Computed values

Calculations on Ti2Ag (space group Cmmm) with EAM (force field) yield a volume per atom of 17.9 Å³ per atom.
With PBEsol, we obtain for scandium digermanate (space group C2/m) (under 9 GPa) a CBM effective mass of 0.59 m_0.
Calculations on Ta6FeSb2 (space group P-62m) with PBEsol+DMFT yield a maximum PM-phase persistent d-shell moment of 0.153 μ_B, a maximum equal-time d-shell moment of 1.743 μ_B and a quasiparticle mass enhancement 1/Z of 1.049.
Calculations on AlB2-type tungsten diboride with LDA (remark: doubtful: it includes the strain energy of another functional's geometry) yield a formation energy from the elements of -0.14 eV per atom.
Calculations on hexagonal diamond elemental silicon (space group P6_3/mmc) (+2.25% [0001]/[1-100] shear strain) with HISS yield a calculated minimum vertical band gap of 2.038 eV and a harmonic mean of the directional hole effective masses of 0.262 m_0. As measured, unstrained Si (diamond, Fd-3m) has a smallest direct gap of 3.45 eV (single crystal, onset of direct transitions). As measured, unstrained Si (phase not stated) has a hole mass of 0.16 m_e (smallest effective mass).
Calculations on Pt5CoAl4 (space group P4/mmm) with PET-OMat-S (machine-learned potential) yield a formation energy from the elements of -0.77 eV per atom.
With AM05, we obtain for Au2AgSn4 (space group R-3m) (under 6 GPa) a D(E) averaged from about 0.2 eV below to about 0.2 eV above EF of 0.384 states/eV per atom.
With r2SCAN, we obtain for Ti2TaCu6 (space group P6/mmm) a volume per atom of 13.2 Å³ per atom.
Calculations on IrAu7 (space group Fm-3m) with HSE06 yield a volume per atom of 17.0 Å³ per atom.
Calculations on PbMn2N3 (space group Cmcm) with PET-OMat-S (machine-learned potential) yield a min. optical phonon freq. at Γ (imag. as negative) of -69.21 cm⁻¹.
With PBEsol, we obtain for chalcostibite copper antimony disulphide (under 4.5 GPa) a volume per atom of 18.8 Å³ per atom. In experiments on CuSbS2 (Pnma) at ambient pressure, the volume is 20.69 Å³/atom (diffraction).
Calculations on TmMn2Ge2 (space group I4/mmm) (-3% equibiaxial strain in (110)) with PBEsol+DMFT yield a maximum PM-phase persistent d-shell moment of 1.994 μ_B and a maximum equal-time d-shell moment of 2.645 μ_B.
With r2SCAN, we obtain for cubic perovskite lanthanum iron oxide a formation energy from the elements of -2.67 eV per atom. In the lab, LaFeO3 (Pnma) shows a formation enthalpy of -1374 kJ/mol (298 K).
With SCAN, we obtain for PbGe2Si3N8 (space group Pm) (remark: doubtful) a harmonic mean of the directional hole effective masses of 1.911 m_0.
With r2SCAN, we obtain for CoRu2PdGe4 (space group Pm) a calculated band gap of 0.00 eV.
With MACE-MPA-0 (machine-learned potential), we obtain for Ta2OsIr2NiZn2 (space group C222) (under 15 GPa) a volume per atom of 13.9 Å³ per atom.